DFT results

formula	space group	case	theory	remark	highest zone-center phonon frequency [cm-1]	experiment
TaNbMo2C2	P3m1	-	MACE-MPA-0 (machine-learned potential)	without LO-TO splitting	499	-
PoGa2S4	I4/m	+3.6% biaxial strain in the (001) plane, other dimensions held	GGA-PBEsol	without LO-TO splitting	390	-
Pd2AgZn	Fm-3m	at 8 GPa	BEEF-vdW	without LO-TO splitting	204	-
Al3Co2	P-3m1	-	optB88-vdW	without LO-TO splitting	375	-
Ta5Ru3	Cmmm	-	GGA-PBEsol	without LO-TO splitting	219	-
Pb2CdSSe2	I4mm	-	MACE-MPA-0 (machine-learned potential)	without LO-TO splitting	179	-
BaSnF6	Fm-3m	+0.8% (001) biaxial strain	GGA-PBEsol	without LO-TO splitting	574	-
ZnV2N4	Fd-3m	lattice parameters set to ZnTa2N4 values	r²SCAN	without LO-TO splitting	646	-
WNi	Cmcm	-	HSE	without LO-TO splitting	315	-
SrAg2Ga	R-3m	-	PET-OMAD-S (machine-learned potential)	without LO-TO splitting	171	-
LiO	P4_2/mnm	-1.6% strain applied along the [100] axis	r²SCAN	without LO-TO splitting	875	unstrained LiO (P63/mmc): highest zone-centre phonon = 790 cm⁻¹ (powder, Raman)
HfMn3CuZn	R3m	-	GGA-PBEsol	without LO-TO splitting	353	-